[HSE06@PBE] Mg3CTe in Pm-3m, no. 221, -2.4% biaxial strain in the (001) plane: theoretical band gap E_g = 1.16 eV
[PBEsol] LiAgTa2O6 in R32, no. 155, +1.5% biaxial strain in the (0001) plane: relative change in the (0001) interplanar spacing = -1.332 %
[PBEsol] HfZn2Ga in P4/mmm: density of states within about 0.2 eV of the Fermi energy = 0.279 states/eV per atom, ⟨v_F⟩ = 7.230 10⁵ m/s, arithmetic mean of the Voigt and Reuss shear moduli = 74.78 GPa, polycrystalline Young's modulus (Hill) = 185.4 GPa, elastic tensor component C11 = 204.8 GPa, elastic tensor component C12 = 86.01 GPa
[WC] Ga3AlN2As2 in P3m1, no. 156: theoretical band gap E_g = 0.00 eV
[rVV10] tetragonal FeS: volumetric mass density = 4.456 g/cc, mean nearest-neighbour distance = 2.183 Å, lattice parameter a = 3.614 Å, cell parameter along the c axis = 5.017 Å, average S-site bond length (4 nearest neighbors) = 2.183 Å [observed: density = 4.3 g/cm³ (mackinawite, natural mineral, minor Ni, calculated from X-ray cell), a = 3.68 Å]
[revTPSS] TaVCN in P31m, no. 157, +1.5% uniaxial strain along [11-20]: density of states within about 0.4 eV of the Fermi energy = 0.624 states/eV per atom
[MS2] Hg2SeTe in Amm2, no. 38: density of states within about 0.2 eV of the Fermi energy = 0.317 states/eV per atom, ⟨v_F⟩ = 7.117 10⁵ m/s
[PET-OMAD-S (machine-learned potential)] PbSn4Se5 in I4/mmm, no. 139 (remark: without LO-TO splitting): highest-frequency Γ mode without LO–TO splitting = 134 1/cm
[PBE] InAu2Sb2 in I4/mmm, no. 139: volume = 26.7 Å^3/atom
[WC] MoRe6Co in P-6m2, no. 187, +3% biaxial strain in the (11-20) plane, other dimensions held (remark: doubtful: the average over energy may be far from the value at the Fermi level itself, and can even change the other way): density of states within about 0.2 eV of the Fermi energy = 0.923 states/eV per atom
[PBE+D3(BJ)] Al4Se3Te3 in P2/m, no. 10, +0.75% biaxial strain in the (001) plane: density of states within about 0.2 eV of the Fermi energy = 0.167 states/eV per atom, ΔE vs. the undeformed cell = 0.872 meV per atom, average in-plane stress (σ_xx + σ_yy)/2 (tensile > 0) = 0.843 GPa
[PET-OMat-S (machine-learned potential)] Na6SiTe in P-6m2: bulk modulus K = 16 GPa
[LDA] CrVCN in P4/mmm, no. 123, on the lattice of CrTiCN: net magnetic moment μ = 0.15 μB/atom
[PBEsol] HfTi3O8 in Cmmm, -1% biaxial strain in the (001) plane: maximum first-shell bond length around titanium = 1.988 Å, relative change in the (001) interplanar spacing = 0.672 %
[PBEsol] Mg3ZnO4 in Cmmm, no. 65, -1.2% biaxial strain in the (001) plane: lattice parameter a = 5.899 Å, b-axis lattice constant = 8.349 Å, cell parameter along the c axis = 3.012 Å, volumetric mass density = 4.528 g/cc, mean nearest-neighbour distance = 2.081 Å, shortest center-to-vertex distance in the Mg coordination polyhedron = 2.065 Å
[RPBE] ScAlN2 in Cm, no. 8: average electron effective mass = 0.61 m0
[r2SCAN] CsRbGe2Cl6 in P4/mmm, no. 123 (remark: doubtful: it includes the strain energy of another functional's geometry): heat of formation = -1.48 eV per atom
[PBEsol] tetragonal BaO2 in I4/mmm, no. 139: lattice parameter a = 3.773 Å, volumetric mass density = 5.849 g/cc, mean nearest-neighbour distance = 1.865 Å, shortest center-to-vertex distance in the O coordination polyhedron = 1.478 Å, maximum first-shell bond length around oxygen = 1.478 Å [observed: a = 3.816, c = 6.851 Å (C11, tetragonal), density = 5.43 g/cm³ (tetragonal)]
[PBE] Chevrel phase Mo6CaS8: heat of formation = -0.90 eV per atom
[PBEsol] InScN2 in I-42d, no. 122: average electron effective mass = 0.45 m0
[PET-OMat-S (machine-learned potential)] W3NbS8 in P-6m2, no. 187 (remark: doubtful: it includes the strain energy of another functional's geometry): heat of formation = -0.83 eV per atom
[PET-OMat-S (machine-learned potential)] Fe2Te3 in P-31c, no. 163: bulk modulus K = 74 GPa
[SevenNet-l3i5 (machine-learned potential)] cubic BaZrO3, started as R3m: energy per atom referenced to the Pm-3m structure = 0.00 meV per atom
[HSE06] InPbAsI2 in P-6m2, no. 187, on the lattice of YPbAsI2: theoretical band gap E_g = 0.00 eV
[r²SCAN+D3(BJ)] BiTeCl in P63mc, no. 186, +1.5% uniaxial strain along [0001]: hole effective mass (harmonic mean over directions) = 0.827 m0, ΔE vs. the undeformed cell = 0.426 meV per atom, applied uniaxial stress (σ > 0 for tension) = 0.270 GPa
[PBEsol] IrCu in P-6m2, no. 187: heat of formation = 0.14 eV per atom
[PBE0] MoW2O9 in Cmmm, no. 65, +3% uniaxial strain along [001], other dimensions held: theoretical min. direct gap = 2.741 eV
[r2SCAN] Rb2AuMnCl6 in P-3m1: density of states within about 0.2 eV of the Fermi energy = 0.401 states/eV per atom, electron spin polarization in an energy window around E_F = 97.08 %, maximum atom-resolved spin moment = 4.327 μB
[PBEsol] ScGaBN3 in P-3m1, no. 164: volume = 10.6 Å^3/atom
[r2SCAN] α-LiAlO2: ε(0) = 11.0
[MACE-MPA-0 (machine-learned potential)] beta-Y2Si2O7 in C2/m, no. 12, +1.5% uniaxial strain along [010], other dimensions held (remark: without LO-TO splitting): highest-frequency Γ mode without LO–TO splitting = 1032 1/cm
[LDA] TiO2 in P42/nmc, no. 137 (remark: without LO-TO splitting): highest-frequency Γ mode without LO–TO splitting = 702 1/cm [observed: TiO2 (rutile, P42/mnm): highest zone-centre phonon = 826 cm⁻¹ (single crystal, B2g mode)]